Computed values

According to DFT (LDA), the (11-20) surface of TiP [P63/mmc] (6.9 Å film) has an average DOS within approximately ±0.2 eV of the Fermi level of 0.678 states/eV per atom.
At the DFT-PBE level, tetragonal MnFe7N2 [P4/mmm] shows a unit cell dimension a of 3.810 angstrom and a c-axis length of 7.576 angstrom.
At the MACE-MPA-0 (machine-learned potential) level, the neutral point defect V_La (site 2 of 3) in monoclinic La3YO6 [Cm] (vs. pure elements, 30 atoms/cell) shows an energy of formation of 10.9 eV.
At the DFT-PBE level, cubic LiSc3 [Pm-3m] (remark: doubtful: the cell and its end members may not have kept one structure) shows a mixing energy relative to Sc and Li in the Fm-3m structure of 192.6 meV per atom.
At the r2SCAN+D3(BJ) level, Cl substituting for S in TaMoS2Se2 [P-6m2] (1 in 8) shows an average DOS within approximately ±0.4 eV of the Fermi level of 0.264 states/eV per atom.
According to PBE+D3(BJ), the neutral point defect V_Si in stishovite (SiO2) (cell size N_atoms = 24) (remark: doubtful: the moment doesn't fit the electron count, so bands are partly filled on this k-mesh) has a calculated max. energy gap near EF of 5.263 eV and a calculated gap between the highest occupied and lowest unoccupied levels of 0.000 eV. Experiment gives undoped SiO2 (P42/mnm) an optical gap of 8.75 eV (single crystal, 290 K, optical absorption threshold).
According to DFT-PBEsol, a rhombohedral CuTiO2(11-20) slab [R-3m] (4.4 Å slab) has an average DOS within approximately ±0.2 eV of the Fermi level of 0.351 states/eV per atom.
At the DFT (r2SCAN) level, a neutral K vacancy in perovskite KMgF3 [Pm-3m] (40-atom cell) shows a net spin magnetic moment per cell of 0.990 Bohr magnetons and a largest local spin magnetic moment μ_spin of 0.042 Bohr magnetons.